DFT results

DFT-HSE06 predicts that farringtonite-type Co3(PO4)2 (P21/c) has a volume of 12.4 Å³/atom. Measurements on Co3(PO4)2 (P21/c) find a volume of 11.17 Å³/atom (diffraction).

r2SCAN+rVV10 predicts that a (310) slab of RbAu2Bi4 intermetallic (P4_2/mnm, tetragonal) (remark: perhaps lowered by a distortion) has a surface energy of 0.48 J/m2.

RPBE gives the (0001) surface of Ga2BiTe (P-3m1) an adsorption energy of CO by RPBE of -0.01 eV.

DFT-r2SCAN gives a (2-1-12) slab of CaPdTeO6 (P-31c, trigonal) a surface energy of 1.35 J/m2.

DFT-r2SCAN gives magnesium indium nitride (MgIn2N2) (R-3m, rhombohedral) a shear modulus of 63 GPa and a Young's modulus of 160 GPa.

r2SCAN+U gives Ba2CuScO4 (P4/mmm) a net moment of 0.00 μB/atom.

the study of doping limits (r2SCAN, against HSE06's band edges) predicts that Zn2AlO2N (P6_3mc, hexagonal) has a p-type doping limit above the valence-band top of 2.22 eV, a n-type doping limit below the conduction-band bottom of 0.19 eV and a lower doping limit of 0.19 eV.

DFT-r2SCAN gives BaCr2O4 (Pmmn) a volume of 13.4 Å³/atom. As measured, it has a volume of 13.37 Å³/atom (diffraction).

r2SCAN+rVV10 gives In4AsTe3 (I4/mmm, tetragonal) a shear modulus of 25 GPa and a Young's modulus of 65 GPa.

DFT-r2SCAN predicts that thallium molybdate (C2, monoclinic) has a bulk modulus of 23 GPa.

r2SCAN+rVV10 predicts that ScNbNi2Sn2 (R3m) has an energy of formation of -0.59 eV/atom.

G0W0@r2SCAN, before the exciton predicts that ZrSnO4 (Cmmm) has a calculated band gap by G0W0, before the exciton of 4.44 eV.